{"formula": "Mg4As2S", "sg": "Fd-3m", "xc": "r2SCAN+rVV10", "formation enthalpy [eV per atom]": -0.90}
{"formula": "KAlGe2O6", "sg": "P-31m", "xc": "HSE06+D3", "calculated smallest direct gap [eV]": 6.68, "crystal density [g/cm³]": 3.87, "energy above the lowest-energy combination of other phases [meV atom⁻¹]": 55}
{"formula": "MgIn2Te3", "sg": "I4/mmm", "case": "wavelength: 700, thickness: 10", "xc": "r2SCAN+rVV10", "b* (yellowness/blueness)": -1, "C*": 4, "solar absorptance of a flat surface [%]": 50, "light transmittance τ_v of a layer of thickness 10 nm under daylight illumination [%]": 29, "width of the hyperbolic energy window [eV]": 0.60, "difference in reflectivity between polarization directions at a wavelength of 700 nm [points]": 32}
{"formula": "GaGeO(BO3)", "sg": "Pnma", "xc": "DFT-r2SCAN", "mean atomic volume [A^3/atom]": 11.7}
{"formula": "Rb7CaLu6F27", "sg": "Immm", "xc": "DFT-r2SCAN", "crystal density [g/cm³]": 4.50, "energy above the lowest-energy combination of other phases [meV atom⁻¹]": 48, "cohesive energy (E_coh) [eV per atom]": 5.27}
{"formula": "KTl4Se2I", "sg": "I4/mcm", "xc": "r2SCAN+rVV10", "net magnetic moment μ [μB per atom]": 0.00}
{"formula": "NaHg2InO4", "sg": "C2/m", "xc": "r2SCAN+rVV10 with independent particles and HSE06's gap, at 589 nm", "Δn at 589 nm (for hν < direct E_g)": 0.365, "n at 589 nm (for ħω < direct E_g)": 2.20}
{"formula": "Ho(IO3)3", "sg": "R-3", "xc": "r2SCAN+D4", "remark": "without LO-TO splitting", "highest phonon wavenumber at q = 0 (without LO–TO splitting) [cm⁻¹]": 856}
{"formula": "KSnP", "sg": "P63mc", "xc": "DFT-r2SCAN", "optical dielectric constant calculated with r2SCAN": 7.84}
{"formula": "Ag3B6O10I", "sg": "R3m", "xc": "DFT-r2SCAN", "mean atomic volume [A^3/atom]": 12.1, "experiment": "Ag3B6O10I (Pnma): volume 13.04 Å³/atom (293 K, diffraction)"}
{"formula": "LiAgSe", "sg": "F-43m", "xc": "DFT-r2SCAN", "formation enthalpy [eV per atom]": -0.76}
{"formula": "Sc5Si3", "sg": "P63/mcm", "xc": "r2SCAN, from the Fermi surface", "average plasma frequency [eV]": 1.79}
{"formula": "L10 PdZn", "xc": "DFT-r2SCAN", "solar absorptance of a flat surface [%]": 32, "−ε′/ε″ (633 nm)": 0.63, "reflectivity at 633 nm [%]": 62, "light transmittance τ_v of a layer of thickness 10 nm under daylight illumination [%]": 39}
{"formula": "MgIrAl", "sg": "F-43m", "xc": "a learned potential, at 300 K with vibrations, on a structure that the potential relaxed and DFT didn't", "mean atomic volume at T = 300 K from a machine-learned force field with lattice vibrations [A^3/atom]": 17.85}
{"formula": "half-Heusler LuNiBi", "sg": "F-43m", "case": "temperature: 300", "xc": "Boltzmann equation in PET-MAD (on a structure that the potential relaxed and DFT didn't)", "phonon MFP at 50% of cumulative κ_L at 300 K from the Boltzmann transport equation with an MLIP [nm]": 41.5}
{"formula": "MgGeSb2", "sg": "P-4m2", "xc": "r2SCAN+rVV10", "mean atomic volume [A^3/atom]": 31.1}
{"formula": "PtCu2Au7AlO2", "sg": "P3m1", "xc": "DFT-r2SCAN", "crystal density [g/cm³]": 15.37, "energy above the lowest-energy combination of other phases [meV atom⁻¹]": 40, "cohesive energy (E_coh) [eV per atom]": 4.28, "N(E_F) [per eV per atom]": 0.24}
{"formula": "BaCuSbSe3", "sg": "P21/m", "xc": "DFT-HSE06", "formation enthalpy [eV per atom]": -0.94}
{"formula": "AcAl2", "sg": "P63/mmc", "xc": "DFT-r2SCAN", "crystal density [g/cm³]": 6.35, "energy above the lowest-energy combination of other phases [meV atom⁻¹]": 90, "cohesive energy (E_coh) [eV per atom]": 3.95, "N(E_F) [per eV per atom]": 0.68}
{"formula": "Mg5SiSb2", "sg": "R-3m", "xc": "r2SCAN+rVV10", "formation enthalpy [eV per atom]": -0.38}
{"formula": "Cs2Sn2O3", "sg": "R-3m", "xc": "DFT-HSE06", "calculated smallest direct gap [eV]": 1.69}
{"formula": "Sc2TaWC4", "sg": "R-3m", "xc": "isotropic Eliashberg theory in PBEsol", "superconducting T_c within the isotropic approximation to Eliashberg theory [K]": 8.5}
{"formula": "zinc tetracyanonickelate (ZnNi(CN)4)", "sg": "P4/nmm", "xc": "DFT-r2SCAN", "net magnetic moment μ [μB per atom]": 0.00}
{"formula": "YbGaAl", "sg": "P-3m1", "xc": "DFT-r2SCAN", "mean atomic volume [A^3/atom]": 20.6}